Simulation summary

We ran DFT (r2SCAN) on Cd5ZnS2Te4 [Cm] and found that its volume is 30.5 Å³ per atom. We ran DFT (r2SCAN) on Sr3WO6 [Fm-3m] (at 3 GPa) and found that its volume is 15.1 Å³ per atom. When Pb3TaTi2O9 [P-3m1] is calculated with hybrid DFT (HSE06), the density of states within about 0.4 eV of the Fermi level is 0.211 states/eV per atom. We ran PET-MAD-S 1.6 (machine-learned potential) on Hf5Pt3 [P-4m2] and found that its volume is 18.5 Å³ per atom. We ran DFT (r2SCAN) on CoNi3Ge2 [P4mm] (on the lattice of PtNi3Ge2) (remark: doubtful: the cells may be in different spin or electronic states, so their differences needn't come from the stated change) and found that its density of states within about 0.2 eV of the Fermi level is 0.267 states/eV per atom. When NiCrSb2 [P63/mmc] (on the lattice of NiWSb2) is calculated with MACE-MPA-0 (machine-learned potential), the bulk modulus is 60 GPa. We ran DFT-PBEsol on MnCo3Ga2 [P-3m1] (at 1.5 GPa) and found that its density of states within about 0.4 eV of the Fermi level is 0.658 states/eV per atom, its spin polarisation near the Fermi level is 41.58 % and its largest spin moment on one atom is 2.681 μB. We ran MACE-MPA-0 (machine-learned potential) on PtCo2NiGe4 [Pm] and found that its energy of formation is -0.31 eV per atom. When Cd2ZnS2Te [P3m1] (uniaxial strain ∥ [1-100]: +1.5%) is calculated with HSE12s, the computed smallest direct gap is 0.536 eV. We ran DFT-PBEsol on FeRuPt4Ni4 [P4mm] ((110) plane strained biaxially by +1.5%) and found that its volume is 12.9 Å³ per atom. We ran HSEsol on Ni2CuSn [Fm-3m] (-1% biaxial strain in the (111) plane) and found that its density of states within about 0.2 eV of the Fermi level is 0.351 states/eV per atom, its mean Fermi velocity is 9.370 10⁵ m/s, its energy relative to the unstrained cell is 2.802 meV/atom and its mean in-plane stress, positive in tension is -3.638 GPa. When Ta6NbWC4N4 [Fmm2] (uniaxial strain ∥ [010]: +1%) is calculated with DFT (r2SCAN), the volume is 11.1 Å³ per atom. When Ru4NiPt3Al8 [I4/mmm] is calculated with AM05, the density of states within about 0.4 eV of the Fermi level is 0.220 states/eV per atom. We ran PET-MAD-S 1.6+D3(BJ) (machine-learned potential) on Hf3PtS8 [P-3m1] and found that its bulk modulus is 40 GPa. When Hf2Zn3Al3 [Pmmm] is calculated with AM05 (remark: doubtful: it includes the strain energy of another functional's geometry), the energy of formation is -0.42 eV per atom. Measurements on Hf2Zn3Al3 (alloy, Pm-3m) find a formation enthalpy of -360.8 kJ/mol, or -0.4674 eV/atom (300 K, direct drop calorimetry). We ran DFT (LDA) on HfScIr2 [P4/mmm] and found that its density of states within about 0.4 eV of the Fermi level is 0.708 states/eV per atom. We ran hybrid DFT (HSE06) on SrAg6Si2 [P4/mmm] (on the lattice of CaAg6Si2) and found that its computed band gap is 0.00 eV. We ran DFT (r2SCAN) on YTaO4 [Cmc21] (-1.5% uniaxial strain along [001]) and found that its volume is 13.1 Å³ per atom. Experiment gives unstrained YTaO4 (P2/c) a volume of 12.25 Å³/atom (diffraction). We ran MN12-SX on Na3AsS4 [I-43m] and found that its computed band gap is 2.99 eV. We ran DFT (LDA) on rock-salt YSe [Fm-3m] (+0.8% uniaxial strain along [001]) and found that its volume is 22.7 Å³ per atom. In experiments on unstrained YSe (Fm-3m), the volume is 23.76 Å³/atom (diffraction). When Ba3FeSn2O9 [P-3m1] is calculated with PBEsol+DMFT, the computed band gap is 0.00 eV. When Mg2HgZnS4 [R3m] (R3m site ordering, fraction of unlike pairs = 40%) is calculated with hybrid DFT (HSE06), the volume is 22.8 Å³ per atom. We ran MACE-MPA-0 (machine-learned potential) on TaCu [Pm-3m] (remark: without LO-TO splitting) and found that its top optical phonon is 171 cm⁻¹. We ran DFT (r2SCAN) on PtCo3Pd [Imm2] and found that its density of states within about 0.2 eV of the Fermi level is 0.859 states/eV per atom, its spin polarisation near the Fermi level is -68.85 % and its largest spin moment on one atom is 2.085 μB. When Fe2AlGe [Pmmm] (P4/mmm site ordering, fraction of unlike pairs = 33%) is calculated with RPA@r2SCAN (remark: doubtful: it includes the strain energy of another functional's geometry), the energy relative to the P4/mmm order with 67% unlike pairs is -16.21 meV/atom. We ran DFT-PBEsol on Hf4CrC2N3 [I4mm] (remark: not the ground state) and found that its density is 12.32 g/cm³, its mean distance to the nearest neighbour is 2.173 Å, its lattice constant a is 3.160 Å, its lattice constant c is 22.45 Å and its mean distance from the Hf site to its 6 nearest neighbours is 2.244 Å. We ran CHGNet 0.3.0 (machine-learned potential) on KLaS2 [R-3m] and found that its elastic constant C44 is 13.58 GPa, its Poisson's ratio (Hill average) is 0.337, its longitudinal speed of sound in a polycrystal is 3.912 km/s, its transverse speed of sound in a polycrystal is 1.942 km/s and its elastic Debye temperature is 210.1 K. We ran HSE06+D3(BJ) on Cu2Te [Cmcm] (remark: doubtful: it relaxed to a cell whose proportions differ from the given one's by over 8%) and found that its density of states within about 0.2 eV of the Fermi level is 0.256 states/eV per atom. We ran WC on Sn6GeSi5 [P3m1] (remark: doubtful: it includes the strain energy of another functional's geometry) and found that its energy of formation is 0.14 eV per atom. We ran PET-OMat-S (machine-learned potential) on Ga4AlB3As8 [Pmm2] and found that its lowest optical phonon at the zone centre (negative if imaginary) is 51.92 cm⁻¹. When C4H5NO4S [P-1] ((001) plane strained biaxially by +3%) is calculated with HSE06+D3, the computed smallest direct gap is 5.046 eV. When C6H4S4 [P-1] (at 4.5 GPa) is calculated with DSH, the computed smallest direct gap is 2.832 eV.